[optB88-vdW] Ir₄As₄Se₃S [R3]: mh* (harmonic average over directions) = 0.485 m_e
[r2SCAN] Pb₃O₄ [Pbam]: calculated VBM–CBM gap = 1.35 eV; vs experimental value: Pb3O4 (red lead, P42/mbc): band gap = 2.14 eV
[HSE06] Ga₄PAs₂Sb [Amm2] (remark: doubtful: it includes the strain energy of another functional's geometry): formation energy = -0.38 eV per atom
[HSE06] ordered BeS₀.₅Se₀.₅ [I4̄2d], +1.6% uniaxial strain along [100]: calculated minimum direct band gap = 3.648 eV
[SCAN] SiS₂ [Pnnm]: mean atomic volume = 17.2 Å³ per atom; vs experimental value: SiS2 (I-42d): volume = 21.34 Å³/atom (diffraction)
[BEEF-vdW] V₂Ru₃Zn [P4/mmm]: formation energy = -0.30 eV per atom
[HSE06] GaAl₃N₃P [Amm2]: calculated VBM–CBM gap = 0.40 eV
[r2SCAN] ZrCu₂Ni₂Ga [Imm2]: mean atomic volume = 13.2 Å³ per atom
[PBEsol] Zn₂Sb₂O₇ [C2/c], on the lattice of Zn2V2O7: calculated minimum direct band gap = 0.730 eV
[LAK] OsSb₂ [Pnnm]: calculated VBM–CBM gap = 0.60 eV; vs experimental value: band gap = 0.2 eV
[HSE06] alpha-B [R3̄m], +2.4% biaxial strain in the (0001) plane, other dimensions held: calculated VBM–CBM gap = 2.48 eV; vs experimental value: unstrained B (phase not stated): band gap = 1.55 eV (298 K)
[PBEsol] NiMoP₂ [P6₃/mmc]: average DOS within approximately ±0.2 eV of the Fermi level = 0.286 states/eV per atom
[r2SCAN] Ag5Al [P4/mmm], +1.5% uniaxial strain along [100]: average DOS within approximately ±0.2 eV of the Fermi level = 0.273 states/eV per atom, elastic strain energy = 1.083 meV atom⁻¹, uniaxial stress (+ tensile, − compressive) = 0.788 GPa
[PBEsol] CdHg₅S₂Se₄ [P1]: lowest Γ-point phonon frequency excluding acoustic modes (imaginary reported as negative) = 21.75 1/cm
[r2SCAN] wurtzite ZnO [P63mc], +1.2% biaxial strain in the (10-10) plane (remark: without LO-TO splitting): top zone-centre optical mode = 538 1/cm; vs experimental value: ZnO (P63mc): highest zone-centre phonon = 552 cm⁻¹ (the silent B1 mode, at 10 K, by inelastic neutron scattering, on a single crystal)
[HSE06] rutile SnO₂, -1.2% biaxial strain in the (100) plane: mean atomic volume = 11.9 Å³ per atom; vs experimental value: unstrained SnO2 (P42/mnm): volume = 11.92 Å³/atom (diffraction)
[LDA] CaICl [C2/m]: mean atomic volume = 31.8 Å³ per atom
[AK13] NaMg4Sb3 [R-3m]: electron band mass = 0.38 m_e
[AM05] Ag₂Ga₂STe₃ [C2]: calculated VBM–CBM gap = 0.41 eV
[HSE06+D3(BJ)] HfSeTe [P3m1], +1.2% uniaxial strain along [11-20]: mean atomic volume = 26.1 Å³ per atom
[PBEsol] La₂YGa [P4/mmm], on the lattice of La2YSn: mean Fermi speed = 2.794 10⁵ m/s, isotropically averaged Drude plasma energy = 3.579 eV, bare in-plane plasma frequency ωp,ab = 3.589 eV, intraband plasma energy for polarisation parallel to the c axis = 3.558 eV, direction-averaged ρλ = 14.45 10⁻¹⁶ Ω m², in-plane ρ0 × λ (⊥ c) = 14.72 10⁻¹⁶ Ω m²
[vdW-DF-C09] Ca2RuZn3 [R-3m]: average DOS within approximately ±0.2 eV of the Fermi level = 0.487 states/eV per atom
[GAM] Cs₂Rb₃AgO₂Te [Pmm2]: electron band mass = 0.48 m_e
[PBEsol] Sc4Ru [I4/m]: incompressibility = 70 GPa
[rev-vdW-DF2] ordered SrSb₂.₅As₀.₅ [Cm] (remark: doubtful: it includes the strain energy of another functional's geometry): ΔH_mix relative to SrSb₃ (C2/m) and SrAs₃ (C2/m) = 9.960 meV atom⁻¹
[HSE06] Cu3Au-type MnNi₃, -2% uniaxial strain along [110] (remark: without LO-TO splitting): top zone-centre optical mode = 299 1/cm
[MACE-MPA-0 (machine-learned potential)] AuCu₃O₂ [P2] (remark: without LO-TO splitting): top zone-centre optical mode = 571 1/cm
[HISS] HfSn₃Zr₄P₂ [Fmmm]: lowest Γ-point phonon frequency excluding acoustic modes (imaginary reported as negative) = -168.2 1/cm
[WC] Ba₂CaF₆ [Immm] (remark: doubtful): mh* (harmonic average over directions) = 4.118 m_e
[WC] Al5P3As2 [Imm2] (remark: doubtful: it includes the strain energy of another functional's geometry): formation energy = -0.54 eV per atom
[PET-OMAD-S (machine-learned potential)] K₂ZnTe₂ [Ibam] (remark: without LO-TO splitting): top zone-centre optical mode = 190 1/cm
[r²SCAN+rVV10] Co2CrSe4 [P-42m] (remark: doubtful): average DOS within approximately ±0.2 eV of the Fermi level = 0.531 states/eV per atom, degree of spin polarisation around EF = -33.18 %, maximum local spin moment = 1.985 Bohr magnetons